Within r2SCAN meta-GGA, CsCd4P2As (P4/mmm) is found to have a mean atomic volume of 27 Å3/atom. CaGa3La2 (P4/mmm) was studied in HISS, where its mean atomic volume equals 26 Å3/atom. Within WC, MoPt2 (Fd-3m) is found to have a mean atomic volume of 16 Å3/atom. Experiment gives MoPt2 (Immm) a volume of 15.06 Å³/atom (diffraction). HfRhPdAg (Pmmm) was studied in DFT (PBEsol), where its mean atomic volume equals 16 Å3/atom. Within r2SCAN meta-GGA, iron monostannide (Cmmm) is found to have a mean atomic volume of 18 Å3/atom. When FeSn (P6/mmm) is measured, the volume is 18.15 Å³/atom (diffraction). Within MACE-MPA-0 (machine-learned potential), ordered Mg0.5Zn0.5Te (R3m) is found to have a mean atomic volume of 32 Å3/atom. Within PET-OMat-S (machine-learned potential), Hf2Pb (I4/mmm) is found to have a mean atomic volume of 23 Å3/atom. ordered Cd0.25Zn0.75Te (Pmm2) was studied in MACE-MPA-0 (machine-learned potential), where its mean atomic volume equals 31 Å3/atom. Mo7Ti (Cmmm) was studied in EAM (force field), where its mean atomic volume equals 16 Å3/atom. Within SCAN0, carborundum (Imm2) (pressurized to 4 GPa) is found to have a mean atomic volume of 11 Å3/atom. In experiments on SiC (R3m) at ambient pressure, the volume is 10.33 Å³/atom (diffraction). Within PET-MAD-S 1.6 (machine-learned potential), KO2Sb (C2/c) is found to have a mean atomic volume of 19 Å3/atom. Ni2Ti (Fd-3m) (uniaxial strain ε = +0.8% along [001]) was studied in EAM (force field), where its mean atomic volume equals 13 Å3/atom. Within DFT (PBEsol), As2Ga4NP (R3m) is found to have a mean atomic volume of 19 Å3/atom. Within BEEF-vdW, Sr2LuPO6 (Fm-3m) (started as R-3) is found to have a mean atomic volume of 12 Å3/atom. rock-salt MgSe (Fm-3m) was studied in BLYP+D3(BJ), where its mean atomic volume equals 20 Å3/atom. Within DFT (PBEsol), Bi6Ga5In (P3m1) (pressurized to 8 GPa) is found to have a mean atomic volume of 28 Å3/atom. Within HSE03, Ba3GeO9Sn2 (P-3m1) is found to have a mean atomic volume of 13 Å3/atom. L1₂-ordered AgPt3 (uniaxial strain ε = +1% along [110]) was studied in EAM (force field), where its mean atomic volume equals 15 Å3/atom. Measurements on unstrained AgPt3 (Pm-3m) find a volume of 14.83 Å³/atom (diffraction). Li2SnO3 (Cmmm) was studied in TM, where its mean atomic volume equals 10 Å3/atom. Within BLYP, ordered In0.25Al0.75P (P-43m) is found to have a mean atomic volume of 23 Å3/atom. beta-gallium sesquioxide (C2/m) (ε_biax = -1.5% in the (010) plane) was studied in r2SCAN meta-GGA, where its mean atomic volume equals 10 Å3/atom. In the lab, unstrained Ga2O3 (C2/m) shows a volume of 10.44 Å³/atom (273 K, diffraction). calcium carbonate (Imm2) was studied in DFT-LDA, where its mean atomic volume equals 11 Å3/atom. Experiment gives CaCO3 (R-3c) a volume of 12.27 Å³/atom (diffraction). Within r²SCAN+rVV10, C3PbSi3Sn (Pm) is found to have a mean atomic volume of 16 Å3/atom. Within r2SCAN meta-GGA, CaCo2O6 (P-31m) (uniaxial strain ε = +0.75% along [11-20]) is found to have a mean atomic volume of 11 Å3/atom.